Simulation summary

Q: What does r²SCAN give for the (10-14) surface of Sc2MgN (space group R-3m)?
A: The E_vac − E_F is 3.2 eV.

Task: estimate the r²SCAN result for the Li(111) surface (space group Im-3m).
Answer: E_vac − E_F 2.8 eV
In the lab, Li (Im-3m) shows a work function of 2.9 eV.

Q: What does r2SCAN+rVV10 give for the LaGaBiSb(130) surface (space group C222_1)?
A: The E_vac − E_F is 4.1 eV.

Q: What does r²SCAN give for the (10-12) surface of Hf2Zr3N4 (space group P-3m1)?
A: The E_vac − E_F is 2.8 eV.

Task: estimate the r²SCAN result for the L10 FeAu(201) surface.
Answer: E_vac − E_F 4.6 eV

Task: estimate the r²SCAN result for the (11-3) surface of Li2Ag4In3 (space group C2/m).
Answer: E_vac − E_F 4.0 eV

Q: What does r2SCAN+rVV10 give for the YB2C2(112) surface (space group P4/mbm)?
A: The E_vac − E_F is 2.7 eV.

Task: estimate the r²SCAN result for the (211) surface of D03 Fe3Co (space group Fm-3m).
Answer: E_vac − E_F 4.2 eV

Task: estimate the r²SCAN result for the beta-NiZn(110) surface (space group Pm-3m).
Answer: E_vac − E_F 4.8 eV

Task: estimate the r²SCAN result for the LiPt2(311) surface (space group Fd-3m).
Answer: E_vac − E_F 4.9 eV

Q: What does r2SCAN+rVV10 give for the (010) surface of PdHfTe2 (space group Pmna)?
A: The E_vac − E_F is 5.0 eV.

Task: estimate the r²SCAN result for the Sc2NiAl8(112) surface (space group P4/mmm) (nonmagnetic calculation).
Answer: E_vac − E_F 4.3 eV

Q: What does r²SCAN give for the (001) surface of Fe2GeSi (space group P4/mmm) (no spin)?
A: The E_vac − E_F is 4.5 eV.

Task: estimate the r²SCAN result for the V3Te(110) surface (space group Pm-3n).
Answer: E_vac − E_F 4.0 eV

Task: estimate the r²SCAN result for the ThCu2Ge2(111) surface (space group C2/m).
Answer: E_vac − E_F 4.3 eV

Task: estimate the r²SCAN result for the NbNiB(150) surface (space group Cmcm) (nonmagnetic calculation).
Answer: E_vac − E_F 4.5 eV

Q: What does r²SCAN give for the ZrInSn(131) surface (space group Cmcm)?
A: The E_vac − E_F is 4.0 eV.

Q: What does r²SCAN give for the TbFe2GeN(112) surface (space group Cmcm)?
A: The E_vac − E_F is 3.9 eV.

Task: estimate the r2SCAN+rVV10 result for the CaPtCu(013) surface (space group Imma).
Answer: E_vac − E_F 3.4 eV

Q: What does r2SCAN+rVV10 give for the (103) surface of Er5Tl3 (space group I4/mcm)?
A: The E_vac − E_F is 3.5 eV.

Q: What does r²SCAN give for the L21 Ni2TiGa(211) surface (nonmagnetic calculation)?
A: The E_vac − E_F is 4.1 eV.

Q: What does r2SCAN+rVV10 give for the Ti5CuSb3(0001) surface (space group P6_3/mcm)?
A: The E_vac − E_F is 3.5 eV.

Q: What does r2SCAN+rVV10 give for the InTe2Se(100) surface (space group P2_1/m)?
A: The E_vac − E_F is 5.2 eV.

Task: estimate the r2SCAN+rVV10 result for the Au6InAl2(10-1) surface (space group C2/c).
Answer: E_vac − E_F 4.5 eV

Task: estimate the r²SCAN result for the (211) surface of Zr6PtSn (space group Pm-3).
Answer: E_vac − E_F 3.6 eV

Task: estimate the RPBE result for the Cu5Sn2Te7(20-1) surface (space group C2).
Answer: E_vac − E_F 4.8 eV

Q: What does r²SCAN give for the Cu2Mo3Se4(110) surface (space group P-1)?
A: The E_vac − E_F is 5.1 eV.

Task: estimate the r²SCAN result for the Sc4Co3Ru(113) surface (space group P4/mmm).
Answer: E_vac − E_F 3.3 eV

Task: estimate the r²SCAN result for the La3Sn4(114) surface (space group Cmcm).
Answer: E_vac − E_F 3.5 eV

Task: estimate the r²SCAN result for the CsCl-type LaTl(321) surface.
Answer: E_vac − E_F 3.0 eV

Q: What does r²SCAN give for the TaNb8(110) surface (space group I4/mmm)?
A: The E_vac − E_F is 4.6 eV.

Q: What does r²SCAN give for the Y6MgFe2(100) surface (space group Immm)?
A: The E_vac − E_F is 2.9 eV.